PET-OMAD-S (machine-learned potential) gives MgGeN$_{2}$ (magnesium germanium nitride) (space group P3m1) a V/N of 12.0 Å³/atom. DFT (r2SCAN) gives Cr4Ir3Rh (space group I4/mmm) a V/N of 12.8 Å³/atom. Experimentally, unstrained BaS2 (C2/c) has a volume of 29.04 Å³/atom (diffraction). AM05 gives BaS$_{2}$ (barium disulfide) (space group Immm) (under biaxial strain of +3.6% in the (010) plane) a V/N of 31.1 Å³/atom. HSE06+D3 predicts that SiAsS (space group P-1) has a V/N of 23.9 Å³/atom. MS1 predicts that Ta$_{2}$Tl (space group I4/mmm) has a V/N of 19.1 Å³/atom. DFT (PBEsol) gives In3Ga3AlAs7 (space group R3m) a V/N of 25.0 Å³/atom. rMS-RPBEl gives Yb$_{6}$LuScO$_{2}$ (space group Fm$\bar{3}$m) a V/N of 24.0 Å³/atom. r2SCAN+SOC predicts that InGa$_{3}$P$_{2}$Sb$_{2}$ (space group Pm) (-3% uniaxial deformation along [100]) has a V/N of 25.1 Å³/atom. DFT (PBEsol) predicts that Sc2Au2SnGe (space group P-4m2) has a V/N of 21.0 Å³/atom. DFT (PBEsol) gives TaNbAsP (space group Pc) a V/N of 16.3 Å³/atom. hybrid DFT (HSE06) predicts that RbSbO$_{2}$ (space group C2/c) has a V/N of 21.8 Å³/atom. In experiments on Te (P3121) at ambient pressure, the volume is 33.99 Å³/atom (diffraction). hybrid DFT (HSE06) gives Te (space group Pm-3m) (at 4.5 GPa) a V/N of 29.5 Å³/atom. MS1 gives wurtzite Si$_{0.5}$Ge$_{0.5}$ (space group P6$_{3}$mc) (under biaxial strain of -2.4% in the (0001) plane) a V/N of 20.3 Å³/atom. MACE-MPA-0+D3(BJ) (machine-learned potential) gives ordered Cd$_{0.8}$Hg$_{0.2}$Se (space group R3m) (at 8 GPa) a V/N of 25.5 Å³/atom. PET-OMAD-S (machine-learned potential) gives ZrW3B4 (space group Pmm2) a V/N of 10.9 Å³/atom. MACE-MPA-0 (machine-learned potential) gives La2Ni3Ge (space group P-6m2) a V/N of 20.4 Å³/atom. DFT (PBEsol) predicts that Sr$_{2}$IrSnN$_{2}$ (space group Pmmm) has a V/N of 19.1 Å³/atom. When Al4C3 (R-3m) is measured, the volume is 11.42 Å³/atom (diffraction). DFT (r2SCAN) predicts that rhombohedral tetraaluminium tricarbide has a V/N of 11.4 Å³/atom. r2SCAN+D3(BJ) predicts that Au$_{4}$Si (space group I$\bar{4}$2m) has a V/N of 17.7 Å³/atom. PET-MAD-S 1.6 (machine-learned potential) predicts that Pd$_{7}$In (space group I4/mmm) (+3% uniaxial deformation along [100]) has a V/N of 15.5 Å³/atom. AM05 predicts that Sr$_{2}$SiO$_{4}$ (distrontium silicate) (space group I4/mmm) has a V/N of 12.0 Å³/atom. Experiment gives unstrained SnO2 (P42/mnm) a volume of 11.92 Å³/atom (diffraction). DFT (PBEsol) gives rutile SnO2 (space group P42/mnm) (-0.8% uniaxial strain along [110]) a V/N of 12.1 Å³/atom. PET-OMat-S (machine-learned potential) predicts that Ga5AlN2P4 (space group P3m1) has a V/N of 17.7 Å³/atom. SCAN+rVV10 gives Rb$_{2}$K$_{3}$NaO$_{2}$Te (space group Pmm2) (remark: doubtful: the cell isn't fully relaxed) a V/N of 32.4 Å³/atom. DFT (LDA) predicts that Cd$_{2}$Ga$_{2}$S$_{5}$ (space group P$\bar{3}$m1) has a V/N of 20.5 Å³/atom. rVV10 predicts that PtSBr$_{2}$ (space group P2$_{1}$/m) (under biaxial strain of +1% in the (100) plane) has a V/N of 25.6 Å³/atom. Measurements on BaS3 (P21212) find a volume of 24.16 Å³/atom (diffraction). DFT (PBEsol) predicts that BaS3 (space group Cmcm) has a V/N of 28.9 Å³/atom. hybrid DFT (HSE06) predicts that antiperovskite La$_{3}$InO (space group Pm$\bar{3}$m) has a V/N of 26.2 Å³/atom. DFT (r2SCAN) predicts that Ca$_{2}$MgCo$_{2}$ (space group Immm) (remark: doubtful: it relaxed to a cell whose proportions differ from the given one's by over 8%) has a V/N of 21.8 Å³/atom. As measured, unstrained NiCuSb2 (P-3m1) has a volume of 18.26 Å³/atom (diffraction). HSEsol predicts that NiCuSb$_{2}$ (space group P$\bar{3}$m1) (under biaxial strain of +2% in the (11$\bar{2}$0) plane) has a V/N of 18.1 Å³/atom. When unstrained CdIn2O4 (Fd-3m) is measured, the volume is 13.75 Å³/atom (diffraction). DFT (PBEsol) gives spinel cadmium indium oxide (+0.5% uniaxial deformation along [001]) a V/N of 13.9 Å³/atom. PET-OMAD-S (machine-learned potential) predicts that In$_{2}$Ga$_{2}$BAs$_{5}$ (space group I$\bar{4}$m2) has a V/N of 22.7 Å³/atom.